{"formula": "monoclinic LuYO4", "sg": "Cm", "xc": "r²SCAN0", "calculated band gap [eV]": 6.94}
{"formula": "hexagonal SiGe", "sg": "P63mc", "case": "(10-10) in-plane biaxial strain of +1%", "xc": "PBE0-1/3", "calculated band gap [eV]": 1.96, "observed": "Si0.5Ge0.5 (alloy, amorphous): optical gap = 1.43 eV (film, hydrogenated a-Si,Ge:H, about 50 at.% Ge, magnetron sputtered, Tauc plot)"}
{"formula": "rhombohedral InSi2", "sg": "R-3m", "case": "at the lattice parameters of InGa2", "xc": "HSE12s", "calculated band gap [eV]": 0.00}
{"formula": "CrPdFe4", "sg": "F-43m", "xc": "HSE06", "calculated band gap [eV]": 0.00}
{"formula": "monoclinic Ag2InGaSe2Te2", "sg": "C2", "case": "(001) in-plane biaxial strain of +1%", "xc": "DD-PBE0", "calculated band gap [eV]": 0.85}
{"formula": "trigonal Zr2SnS5Se", "sg": "P3m1", "xc": "r²SCAN+D3(BJ)", "calculated band gap [eV]": 0.77}
{"formula": "orthorhombic GaAl7N8", "sg": "Cmmm", "case": "(001) in-plane biaxial strain of +2%", "xc": "HSE06", "calculated band gap [eV]": 4.38}
{"formula": "Zn2SiO4-III", "xc": "HSE06", "calculated band gap [eV]": 4.71, "observed": "Zn2SiO4 (willemite, R-3): band gap = 5.4 eV"}
{"formula": "hexagonal NbVRuC", "sg": "P-6m2", "xc": "r²SCAN+SOC", "calculated band gap [eV]": 0.00}
{"formula": "In2Ga2Al2Sb5As", "sg": "P1", "xc": "evGW@r²SCAN", "calculated band gap [eV]": 0.98}
{"formula": "tetragonal Cu2ZnHfS4", "sg": "I-42m", "xc": "HSE06", "calculated band gap [eV]": 2.39}
{"formula": "Na2AgAs", "sg": "Cmcm", "case": "on the lattice of Na2AgSb", "xc": "evGW0@r²SCAN", "calculated band gap [eV]": 1.16}
{"formula": "PdSn", "sg": "P213", "xc": "PBEsol", "calculated band gap [eV]": 0.00, "observed": "PdSn (B31, Pnma): band gap = 0 eV (a metal, no gap)"}
{"formula": "orthorhombic HfS2", "sg": "Pbca", "xc": "HSE06", "calculated band gap [eV]": 2.09, "observed": "HfS2 (P-3m1): band gap = 1.9 eV"}
{"formula": "In2Al5As4P3", "sg": "R3m", "case": "+1% biaxial strain in the (0001) plane", "xc": "mBEEF", "calculated band gap [eV]": 1.58}
{"formula": "orthorhombic Ba3CaTe4", "sg": "Cmmm", "case": "(001) in-plane biaxial strain of -2%", "xc": "HSE06", "calculated band gap [eV]": 2.15}
{"formula": "InGaAsP", "sg": "P-4m2", "xc": "HSE06", "calculated band gap [eV]": 1.17}
{"formula": "infinite-layer BaCuO2", "xc": "r2SCAN", "calculated band gap [eV]": 0.00}
{"formula": "rhombohedral InGaZnO4", "sg": "R3m", "case": "5 GPa", "xc": "HSE06", "calculated band gap [eV]": 3.14, "observed": "InGaZnO4 (R-3m) at ambient pressure: band gap = 3.27 eV (powder, optical gap)"}
{"formula": "monoclinic Ag2CdGeTe2Se2", "sg": "C2", "case": "(100) in-plane biaxial strain of -1.5%", "xc": "evGW0@r²SCAN", "calculated band gap [eV]": 0.61}
{"formula": "hexagonal CoMoN2", "sg": "P63/mmc", "xc": "HSE06", "remark": "doubtful", "calculated band gap [eV]": 0.32}
{"formula": "Ca2Ir2ZnSi", "sg": "P4mm", "xc": "HSE06", "calculated band gap [eV]": 0.00}
{"formula": "α-SrSiO3", "case": "(001) in-plane biaxial strain of +1.2%", "xc": "GW (G0W0 from PBEsol)", "calculated band gap [eV]": 7.01}
{"formula": "rhombohedral Ga2NP", "sg": "R3m", "case": "-2% [1-100] uniaxial strain", "xc": "WC", "calculated band gap [eV]": 0.00}